SnHgSeTe [Pmm2, #25], -1% axial strain in the [001] direction; r²SCAN; a-axis lattice constant: 4.443 Å; b lattice parameter: 5.778 Å; unit-cell edge length c: 4.515 Å; mass per unit volume: 7.534 g/cm^3; mean NN distance: 2.843 Å; min. Sn–1NN distance: 2.889 Å
Pb5P [R32]; PBEsol; density of electronic states g(E) within roughly 0.2 eV on either side of the Fermi level: 0.524 states/eV per atom
CuAu-ordered Al0.5Ga0.5N [P-4m2, #115]; PBE (remark: without LO-TO splitting); highest-frequency Γ mode without LO–TO splitting: 671 cm-1
TiMo3N2 [Imm2, #44], (001) biaxial strain, ε = +1%; PBE; theoretical band gap: 0.00 eV
Pb2CGe [Cm]; PET-OMat-S (machine-learned potential); V/N: 24.5 Å³/atom
TiPtSi [Pnma], +2% biaxial strain in the (010) plane; PBEsol; maximum first-shell Si–neighbour separation r_max: 2.757 Å; strain perpendicular to the (010) plane: -1.963 %
alpha-PbO2-type stannic oxide; HSE06; theoretical minimum direct energy gap: 3.029 eV; vs measured: SnO2 (Pbcn): band gap = 3.74 eV (film, optical transmission)
Pb3Hf2TiO9 [Pm, #6]; PBEsol; reciprocal of the direction-averaged inverse hole effective mass: 0.540 m_0